Simulation summary

compound  space group  case  theory  remark  result  experiment
trigonal ordered Hg0.25Zn0.75S  P3m1  +2% (0001) biaxial strain, out-of-plane dimension fixed  DFT-PBEsol  -  theoretical VBM–CBM gap 0.8 eV  -
tetragonal V4TbGe2  P42/mnm  -  DFT-PBE  -  a 8.300 angstrom; lattice parameter c 3.386 angstrom  -
tetragonal K4Cd4As2BiSb  I4mm  -  DFT-HSE06  -  theoretical direct gap Eg,dir 0.553 eV  -
orthorhombic NiCoIrSi6  Imm2  -  DFT-PBEsol  -  DOS within ~0.2 eV of EF 0.277 states/eV per atom  -
trigonal FeAcO6I  P312  -  SevenNet-0 (machine-learned potential)  -  elastic constant C44 43.57 GPa; Voigt-Reuss-Hill Poisson ratio ν_VRH 0.336; polycrystalline P-wave velocity 5.061 km s⁻¹; S-wave velocity of the polycrystalline material 2.518 km s⁻¹; ΘD (elastic) 338.6 K  -
NbCu2  I4/mmm  -  DFT-HSE06  -  formation energy from the elements 0.1 eV atom⁻¹  -
tetragonal CrTeO6  P4/mmm  -  DFT-PBEsol  -  formation energy from the elements -1.0 eV atom⁻¹  -
trigonal ZnAl2Fe9  P-3m1  -  PET-OMat-S (machine-learned potential)  -  bulk modulus 130 GPa  -
monoclinic Sr4Al2Ge2BiAs  Pm  -  DFT-PBEsol  -  mean atomic volume 31 Å^3/atom  -
tetragonal Mo2TaHfGe2  P4mm  -  DFT (LDA)  -  formation energy from the elements -0.3 eV atom⁻¹  -
perovskite VScO3  -  uniaxially strained by +1% along [010]  SOGGA  -  maximum local spin moment 1.774 μ_B  -
cubic Au4MgCa  F-43m  -  SevenNet-0 (machine-learned potential)  -  Voigt–Reuss–Hill shear modulus 9.71 GPa; Hill-averaged Young's modulus 28.12 GPa; elastic constant C11 101.0 GPa; elastic constant C12 82.87 GPa; elastic constant C44 10.15 GPa; Voigt-Reuss-Hill Poisson ratio ν_VRH 0.447  -
NbW3S3Se5  P3m1  +1% biaxial strain in the (0001) plane  r²SCAN+D3(BJ)  -  DOS within ~0.4 eV of EF 0.238 states/eV per atom; ΔE vs. the undeformed cell 2.920 meV/atom; average in-plane stress (tensile positive) 2.465 GPa  -
monoclinic In5Ir2  C2/c  -  DFT-PBEsol  without LO-TO splitting  highest-frequency Γ mode without LO–TO splitting 225 cm-1  -
Al2B4PAs5  Cm  -  TASK  -  average electron effective mass 0.29 m₀  -
CsLuTe2  P63/mmc  -  CAM-B3LYP+SOC  -  min. optical phonon freq. at Γ (imag. as negative) 24.02 cm-1  -
orthorhombic CuCoCa2O4  Immm  Immm-ordered, unlike-pair fraction 50%  DFT-r2SCAN  -  mean atomic volume 12 Å^3/atom  -
hexagonal TiO  P-62m  (0001)-plane biaxial strain: -1.5%  AM05  doubtful: the average over energy may be far from the value at the Fermi level itself, and can even change the other way  DOS within ~0.2 eV of EF 0.180 states/eV per atom  -
Mo4SeTe7  Pm  -  HSE06@PBE  -  theoretical VBM–CBM gap 1.1 eV  -
rhombohedral PtCo2Fe5  R3m  -  DFT-PBEsol  -  magnetization M 2.1 Bohr magnetons per atom  -
orthorhombic Zn3Hg2MgS6  Pmm2  under an applied pressure of 2 GPa  DD-RSH-CAM  -  theoretical direct gap Eg,dir 2.429 eV  -
L21 GaFe2Ti  -  (001)-plane biaxial strain: +1.5%  DFT-PBEsol  -  mean atomic volume 12 Å^3/atom  unstrained GaFe2Ti (Fm-3m): volume = 12.54 Å³/atom (diffraction)
tetragonal MnV2  I4/mmm  -  DFT-PBEsol  -  theoretical VBM–CBM gap 0.0 eV  -
monoclinic SnSrSb2O8  C2/m  -  DFT-PBEsol  -  mean atomic volume 15 Å^3/atom  -